crystal, symmetry, functional, volume [A^3/atom], experiment
monoclinic lead bismuth selenide (Pb7Bi4Se13), #12, DFT-PBEsol, 28.6, "volume 28.80 Å³/atom (300 K, diffraction)"
KCu3S2, C2/m, PBE0, 18.3, volume 18.23 Å³/atom (diffraction)
scheelite lithium gadolinium fluoride, -, r²SCAN+rVV10, 12.2, -
hambergite (Be2(BO3)(OH)), -, r²SCAN+D4, 8.1, volume 8.27 Å³/atom (diffraction)